Task: estimate the GGA-PBEsol result for tetragonal ordered Mg0.5Zn0.5O in P-4m2.
Answer: calculated band gap 1.89 eV
In the lab, Mg0.5Zn0.5O (alloy, P63mc) shows a band gap of 4.5 eV (film).

Q: What does PBE+D3(BJ) give for the orthorhombic As2Ga3Sb(010) surface in Imm2 (t_film = 12.5 Å)?
A: The calculated band gap is 0.54 eV.

Q: What does GGA-PBE give for a sheet of orthorhombic ordered SnS0.5Se0.5 in Pmc21 (4-layer slab)?
A: The calculated band gap is 0.63 eV.

Q: What does GGA-PBEsol give for the orthorhombic ordered Hf0.2Ti0.8N(001) surface in Immm (t_film = 22.7 Å)?
A: The calculated band gap is 0.00 eV.

Q: What does HSEsol give for rhombohedral Br6NiSn in R3?
A: The calculated band gap is 2.66 eV.

Task: estimate the PBE+D3 result for the wurtzite gallium nitride(10-10) surface in P63mc (t_film = 8.4 Å).
Answer: calculated band gap 1.53 eV
Experiment gives bulk GaN (P63mc) a band gap of 3.44 eV (direct).

Q: What does HSE06@PBE give for the trigonal C2K2Pt(11-20) surface in P-3m1 (t_film = 5.1 Å)?
A: The calculated band gap is 1.38 eV.

Q: What does r2SCAN+rVV10 give for tetragonal MgO2Pb in P4mm?
A: The calculated band gap is 1.82 eV.

Task: estimate the HSE06@PBE result for monoclinic GaInMgN4Sn in Pm.
Answer: calculated band gap 1.64 eV

Q: What does HSE06@PBE give for zincblende zinc sulfide in F-43m?
A: The calculated band gap is 3.42 eV.
When it is measured, the band gap is 3.7 eV (295 K, optical transmission).

Task: estimate the DFT-LDA result for the (100) surface of RuPdGeSi in P21 (14.4 Å film).
Answer: calculated band gap 0.00 eV

Q: What does PBE+D3 give for rhombohedral BiI6Sb in R-3?
A: The calculated band gap is 2.09 eV.

Task: estimate the GGA-PBEsol result for trigonal AlAsB2Sb2 in P3m1.
Answer: calculated band gap 0.54 eV

Task: estimate the HSE03 result for ZrTiO4 in P21212.
Answer: calculated band gap 3.96 eV
In experiments on ZrTiO4 (alloy, Pbcn), the band gap is 3.65 eV (diffuse reflectance at room temperature).

Q: What does PBE+D3(BJ) give for tetragonal BiLaOS2?
A: The calculated band gap is 0.87 eV.
Experiment gives it a band gap of 1.1 eV (layered BiS2-type, ceramic, 300 K, ultraviolet photoemission).

Q: What does revPBE give for the (100) surface of AuCuSn8 in C222 (6.7 Å film)?
A: The calculated band gap is 0.00 eV.

Task: estimate the GGA-PBEsol result for the fluorite-type Al2Cu(111) surface (t_film = 13.2 Å).
Answer: calculated band gap 0.00 eV
When bulk Al2Cu (Al2Cu type, I4/mcm) is measured, the band gap is 0 eV (a metal, no gap).

Task: estimate the DFT-LDA result for hexagonal OTe2Y2 in P-6m2.
Answer: calculated band gap 0.49 eV

Task: estimate the HSE06@PBE result for the monoclinic Al3N4Y(010) surface in Cm (t_film = 6.6 Å).
Answer: calculated band gap 3.11 eV

Q: What does HSE06@PBE give for the tetragonal AlInSe4Tl2(100) surface in I-42m (t_film = 4.0 Å)?
A: The calculated band gap is 1.67 eV.

Task: estimate the HSE06@PBE result for the monoclinic AuI3Rb(100) surface in C2/m (t_film = 11.7 Å).
Answer: calculated band gap 1.24 eV
Measurements on bulk AuI3Rb (distorted double perovskite, monoclinic, C2/m) find a band gap of 1.11 eV (powder absorption spectroscopy).

Q: What does r2SCAN meta-GGA give for Sc4InN5 in I4/mmm?
A: The calculated band gap is 0.61 eV.

Task: estimate the GW (G0W0@PBE) result for cubic ordered Na0.75Li0.25Cl in Pm-3m.
Answer: calculated band gap 7.93 eV

Q: What does GGA-PBE give for the (010) surface of RuRhCoAl3 in Amm2 (6.2 Å film)?
A: The calculated band gap is 0.00 eV.